Simulation summary

rock-salt TiN (Fm-3m), +2% biaxial strain in the (001) plane, other dimensions held | GFN1-xTB (tight binding) | lowest optical-branch frequency at the BZ center (negative for an imaginary mode) 238.0 cm-1
monoclinic hafnium oxide | DFT (PBE) | lowest optical-branch frequency at the BZ center (negative for an imaginary mode) 109.5 cm-1 | average high-frequency dielectric constant 4.805 | long-wavelength index of refraction (isotropic average) 2.192; vs observed: HfO2 (monoclinic, P21/c): refractive index 2.01 (film, at 550 nm, spectroscopic ellipsometry); HfO2 (phase not stated): electronic permittivity 4 (from refractive index squared)
TaWS4, ultrathin sheet, +0.75% uniaxial strain in its plane, at right angles to a shortest lattice vector | MACE-MPA-0 (machine-learned potential) | lowest optical-branch frequency at the BZ center (negative for an imaginary mode) 80.46 cm-1
SiGe (Pmna, No. 53), -2% biaxial strain in the (001) plane | GFN1-xTB (tight binding) | lowest optical-branch frequency at the BZ center (negative for an imaginary mode) 61.85 cm-1
Sc2GaN3 (P-3m1, No. 164) | vdW-DF-C09 | lowest optical-branch frequency at the BZ center (negative for an imaginary mode) 126.9 cm-1
PbLa2TiO6 (R-3, No. 148) | DFT (PBE) | lowest optical-branch frequency at the BZ center (negative for an imaginary mode) 68.09 cm-1 | average high-frequency dielectric constant 6.167 | long-wavelength index of refraction (isotropic average) 2.483 | birefringence n∥ − n⊥ relative to the optic axis -0.091
TaW2 (Fmmm) | MACE-MPA-0 (machine-learned potential) | lowest optical-branch frequency at the BZ center (negative for an imaginary mode) 116.0 cm-1
Ga2TeSe (R3m, No. 160) | PBEsol+D3(BJ) | lowest optical-branch frequency at the BZ center (negative for an imaginary mode) 47.76 cm-1